tetragonal Co4SiGe [P4/mmm, No. 123] by HISS (remark: doubtful: the cells may be in different spin or electronic states, so their differences needn't come from the stated change) -> DOS within ~0.4 eV of EF 0.353 states/eV per atom, spin polarization near EF -10.75 %, largest on-site spin moment 1.983 Bohr magnetons
orthorhombic CdZn3TeSSe2 [Amm2, No. 38] by HSE06 -> ΔHf -0.72 eV per atom
chalcopyrite ZnGeN2, (001) plane strained biaxially by -1% by PBE0 -> calculated minimum vertical band gap 3.764 eV; vs experimental value: unstrained ZnGeN2 (Pna21): band gap = 3.2 eV (powder, diffuse reflectance at room temperature)
tetragonal MgCdSe2 [I-42d, No. 122] by PET-OMAD-S (machine-learned potential) (remark: without LO-TO splitting) -> highest Γ-point phonon frequency 282 cm⁻¹
cubic Cr3Si [Fm-3m, No. 225] by r2SCAN (remark: doubtful) -> unit cell dimension a 5.778 Å, mass per unit volume 6.340 g/cm³, mean nearest-neighbour distance 2.502 Å, distance from silicon to the closest atom in its first coordination shell 2.502 Å, longest Si bond length in the first coordination shell 2.502 Å; vs experimental value: Cr3Si (cubic, Pm-3n): density = 6.4 g/cm³ (298 K)
hexagonal ZnO [P63mc, No. 186] by DD-r2SCANH -> calculated minimum vertical band gap 3.190 eV; vs experimental value: ZnO (wurtzite, P63mc): band gap = 3.2 eV
orthorhombic KLi2Sb [Pmmn, No. 59] by PBEsol -> hole effective mass (harmonic mean over directions) 0.342 m0, Voigt–Reuss–Hill shear modulus 11.71 GPa, polycrystalline Young's modulus (Hill) 28.74 GPa, Voigt-Reuss-Hill Poisson ratio ν_VRH 0.227, longitudinal sound velocity vl (polycrystalline) 3.502 km s⁻¹
rhombohedral Al2PbBr6 [R3, No. 146] by rVV10 -> calculated minimum vertical band gap 2.429 eV
monoclinic PbC2Si5 [Cm, No. 8] by HISS -> average volume per atom 15.6 Å3/atom
MnAu2Ga [Fm-3m] by r2SCAN -> total magnetic moment per atom 1.07 Bohr magnetons per atom
cubic Co2Si [Fm-3m, No. 225], (001) plane strained biaxially by +2% by PET-OMat-S (machine-learned potential) -> E(ε) − E(0) 8.973 meV per atom, mean in-plane stress σ∥ (positive = tensile) 5.807 GPa
CsRbSn2O3 [R-3m] by SevenNet-l3i5 (machine-learned potential) -> ΔHf -1.42 eV per atom
hexagonal InMnO3 [P63/mmc, No. 194], 3 GPa by r2SCAN+SOC -> DOS within ~0.2 eV of EF 0.104 states/eV per atom, largest on-site spin moment 3.725 Bohr magnetons, maximum on-site orbital magnetic moment (absolute value) 0.011 Bohr magnetons; vs experimental value: InMnO3 (hexagonal manganite, P63cm) at ambient pressure: ordered moment = 3.25 μB (for Mn, 1.5 K, neutron powder diffraction)
tetragonal Mg4RhAg [P4/mmm, No. 123], 3 GPa by PBEsol -> DOS within ~0.2 eV of EF 0.280 states/eV per atom
InPO2S2 [P1] by PBEsol -> hole effective mass (harmonic mean over directions) 1.192 m0, Voigt–Reuss–Hill shear modulus 10.56 GPa, polycrystalline Young's modulus (Hill) 26.68 GPa, Voigt-Reuss-Hill Poisson ratio ν_VRH 0.264, longitudinal sound velocity vl (polycrystalline) 3.217 km s⁻¹
wurtzite CdS [P63mc], at 6 GPa by WC -> calculated band-gap energy 1.16 eV; vs experimental value: CdS (wurtzite, P63mc) at ambient pressure: band gap = 2.42 eV (at Γ)